Computed values

Al4N3P (Cm) | r2SCAN | lattice constant a 12.06 Å | lattice constant b 3.289 Å | lattice constant c 5.699 Å | density 2.990 g/cm³ | mean distance to the nearest neighbour 1.956 Å | β of the conventional cell 117.3 °
zirconium ruthenium carbide (Zr2Ru6C) (Fm-3m) | LDA | formation energy -0.32 eV/atom
CeWO4 (C2/c) | CHGNet 0.3.0 (machine-learned potential) | bulk modulus 98 GPa
orthorhombic perovskite calcium zirconate, +0.8% (010) biaxial strain | PBEsol | volume 12.9 Å³/atom; vs experiment: unstrained CaZrO3 (Pnma): volume 12.87 Å³/atom (diffraction)
intermetallic CrIr4 (I4/m) | SevenNet-l3i5 (machine-learned potential) | bulk modulus 335 GPa
intermetallic AuInSn4 (I-4m2) | PBEsol | formation energy -0.02 eV/atom
manganese platinum sulfide (MnPtS2) (R-3m), FM ordering | r2SCAN | net magnetic moment 0.50 μB/atom
vanadium niobium oxide (VNbO4) (P2_1/m), applied [001]–[100] shear of +2.25% | PBEsol | calculated band gap 0.00 eV
indium(I) selenide (C2/m), -1.2% (100) biaxial strain | PBEsol | longest distance from Se to its first shell of neighbours 2.891 Å | strain normal to the (100) plane 1.882 %
niobium hafnium platinum sulfide (NbHfPt2S8) (C2/m) | rev-vdW-DF2 (remark: doubtful: it includes the strain energy of another functional's geometry) | formation energy -0.99 eV/atom
intermetallic SrMgAl3 (I-4m2) | SevenNet-0 (machine-learned potential) (remark: without LO-TO splitting) | highest zone-center phonon frequency 302 cm-1
intermetallic Gd2Au2In (P4/mbm) | PBEsol | density 11.76 g/cm³ | mean distance to the nearest neighbour 2.925 Å | lattice constant a 7.857 Å | lattice constant c 3.766 Å | mean distance from the Au site to its 9 nearest neighbours 3.000 Å